Within LDA, ZrFe2Ga (space group Fm-3m) is found to have a magnetic moment of 0.23 Bohr magnetons per atom.
La6MnZnN2 (space group I4/mmm, tetragonal) was studied in PBEsol, where its magnetic moment equals 0.34 Bohr magnetons per atom.
Within HSE06, Fe6Co4NiPd (space group C2/m) (remark: doubtful: it relaxed to a cell whose proportions differ from the given one's by over 8%) is found to have a magnetic moment of 2.45 Bohr magnetons per atom.
Within r2SCAN+rVV10, W2VSe4Te2 (space group P3m1, trigonal) is found to have a magnetic moment of 0.11 Bohr magnetons per atom.
MnRuPdAl (space group F-43m) was studied in HSE06 (remark: not the ground state), where its magnetic moment equals 1.15 Bohr magnetons per atom.
Within optB88-vdW, MnRh2Al3 (space group P4/mmm) is found to have a magnetic moment of 0.36 Bohr magnetons per atom.
Within PBEsol, ErSeF (space group P4/nmm, tetragonal) (on the lattice of ErSF) is found to have a magnetic moment of 0.96 Bohr magnetons per atom.
Ir2CoNi (space group C2/m) was studied in HSE06, where its magnetic moment equals 1.08 Bohr magnetons per atom.
Fe3Al (space group Fm-3m) was studied in PBEsol, where its magnetic moment equals 1.43 Bohr magnetons per atom. Measurements on it find a saturation moment per atom of 1.3 μB.
MnAsS4 (space group C2/m, monoclinic) was studied in rVV10, where its magnetic moment equals 0.36 Bohr magnetons per atom.
CoPt3 (space group C2/m, monoclinic) was studied in PBEsol+SOC, where its magnetic moment equals 0.67 Bohr magnetons per atom. As measured, Co0.25Pt0.75 (Pm-3m) has a saturation moment per atom of 0.61 μB.
ErPdSb (space group F-43m) was studied in r2SCAN, where its magnetic moment equals 0.98 Bohr magnetons per atom.
Within WC, PdNi2Ga (space group P4/mmm, tetragonal) (+1.6% biaxial strain in the (110) plane) is found to have a magnetic moment of 0.18 Bohr magnetons per atom.
Within LDA, MgFeNi2C (space group P4/mmm) (-0.5% uniaxial strain along [100]) is found to have a magnetic moment of 0.00 Bohr magnetons per atom.
Within vdW-DF-cx, YCo2P2 (space group I4/mmm) (-2.4% biaxial strain in the (100) plane, other dimensions held) is found to have a magnetic moment of 0.24 Bohr magnetons per atom.
La2TiTe (space group R-3m, rhombohedral) was studied in PBEsol (remark: not the ground state), where its magnetic moment equals 0.49 Bohr magnetons per atom.
TiPd3Zn2 (space group P4/mmm, tetragonal) was studied in r2SCAN+D3(BJ), where its magnetic moment equals 0.13 Bohr magnetons per atom.
Within PBEsol+SOC, Y4TiAl5 (space group P4/mmm, tetragonal) is found to have a magnetic moment of 0.07 Bohr magnetons per atom.
MgFeF6 (space group R-3, rhombohedral) (+1.6% biaxial strain in the (0001) plane) was studied in r2SCAN+rVV10, where its magnetic moment equals 0.50 Bohr magnetons per atom.
HfTi2Cu3 (space group P-3m1, trigonal) (on the lattice of HfTi2Zn3) was studied in r2SCAN, where its magnetic moment equals 0.49 Bohr magnetons per atom.
Within r2SCAN+rVV10, CoPt8 (space group I4/mmm, tetragonal) is found to have a magnetic moment of 0.45 Bohr magnetons per atom.
Within rSCAN, full-Heusler CrCo2Al (+2% biaxial strain in the (001) plane, other dimensions held) is found to have a magnetic moment of 0.75 Bohr magnetons per atom. Experimentally, unstrained CrCo2Al (Fm-3m) has a saturation moment per atom of 0.388 μB.
ZnRhF6 (space group R-3, rhombohedral) was studied in AM05, where its magnetic moment equals 0.13 Bohr magnetons per atom.
Within r2SCAN+D3(BJ)-ATM, YMoO3 (space group Pnma, orthorhombic) (+2.4% uniaxial strain along [001]) (remark: not the ground state) is found to have a magnetic moment of 0.60 Bohr magnetons per atom.
LiRuCl6 (space group P-1) was studied in r2SCAN, where its magnetic moment equals 0.00 Bohr magnetons per atom.
FeRhCo4 (space group Amm2, orthorhombic) was studied in LDA, where its magnetic moment equals 1.36 Bohr magnetons per atom.
Within PBEsol+SOC, FeNi2MgN (space group P4/mmm, tetragonal) is found to have a magnetic moment of 0.34 Bohr magnetons per atom.
TiZr2MoN4 (space group P3m1, trigonal) (on the lattice of TiNb2MoN4) was studied in PBEsol, where its magnetic moment equals 0.04 Bohr magnetons per atom.
Zn2MnI6 (space group P-31m, trigonal) was studied in HISS, where its magnetic moment equals 0.56 Bohr magnetons per atom.
Cd2Mn3SSe4 (space group R3m, rhombohedral) was studied in HSE06 (remark: not the ground state), where its magnetic moment equals 1.50 Bohr magnetons per atom.
Within TASK, MnFeCoNi (space group I-4m2, tetragonal) is found to have a magnetic moment of 2.21 Bohr magnetons per atom. As measured, MnFeCoNi (fcc, Fm-3m) has a saturation moment per atom of 0.19 μB (as-cast, not at 0 K).
Rb4RhO4 (space group C2/m) was studied in LDA, where its magnetic moment equals 0.33 Bohr magnetons per atom.